DFT results

PBEsol gives yttrium iridium cobalt oxide (YIrCoO6) in P312, trigonal (remark: not the ground state) a DOS within ~0.2 eV of E_F of 0.423 states/eV per atom, a near-E_F spin polarization of -5.67 % and a largest on-site spin moment of 0.772 Bohr magnetons. evGW0@PBEsol predicts that bixbyite indium(III) oxide has a calculated bandgap of 1.86 eV. In experiments on it, the band gap is 2.7 eV. PBEsol gives As1 Br1 Sr2 in R-3m, rhombohedral a V/N of 31.9 Å³ per atom. r2SCAN gives Ga1 Ge1 In1 Se3 in Fmm2, orthorhombic a DOS within ~0.4 eV of E_F of 0.300 states/eV per atom and a highest Gamma-point phonon wavenumber of the calculated cell of 176.8 cm⁻¹. PBEsol gives the Hf-Ni-Bi compound HfNiBi in F-43m, cubic (ε_biax = +1.5% in the (110) plane) a min. optical phonon freq. at Γ (imag. as negative) of 126.3 cm⁻¹. PBEsol gives the Ti-Zn-Sn compound Ti2Zn2Sn in Cmmm, orthorhombic (fixed Sc2Zn2Sn cell) a resistivity ρ at 300 K of 87.0 uOhm cm. LDA (VWN) gives BaIn2H2 in P-3m1 a DOS within ~0.2 eV of E_F of 0.049 states/eV per atom. r²SCAN+D3(BJ) gives BiGa3Se6 in Pm a V/N of 25.6 Å³ per atom. r²SCAN+D3(BJ) gives C2 Ge1 Si1 in P-4m2, tetragonal (ε_biax = +2.4% in the (001) plane) a V/N of 11.3 Å³ per atom. r2SCAN gives barium ruthenium antimonide (BaRu2Sb2) in I4/mmm, tetragonal a ΔE_f of -0.53 eV/atom. HSE06 gives yttrium chromium fluoride (YCrF6) in R-3, rhombohedral ((0001) in-plane biaxial strain of -4.5%, no out-of-plane cell relaxation) a largest on-site spin moment of 2.576 Bohr magnetons, a strain energy E_s of 5.176 meV atom⁻¹ and an average in-plane stress (tensile positive) of -0.978 GPa. LDA predicts that the Sr-Zn compound SrZn5 in F-43m, cubic has a V/N of 17.2 Å³ per atom. When SrZn5 (Pnma) is measured, the volume is 19.59 Å³/atom (diffraction). evGW0@r²SCAN gives chalcopyrite silver indium telluride a calculated bandgap of 0.91 eV. Measurements on it find a band gap of 0.95 eV (chalcopyrite). HSE06 predicts that Al1 As2 In3 P2 in Amm2, orthorhombic (uniaxial strain ∥ [001]: +1%) has a V/N of 25.7 Å³ per atom. LDA gives Cu4Ni2Sn3Sb3 in R32 a V/N of 17.5 Å³ per atom. r²SCAN+D3(BJ) predicts that radium bismuth oxide (RaBi2O6) in P-31m, trigonal has an electron effective mass of 0.41 mₑ.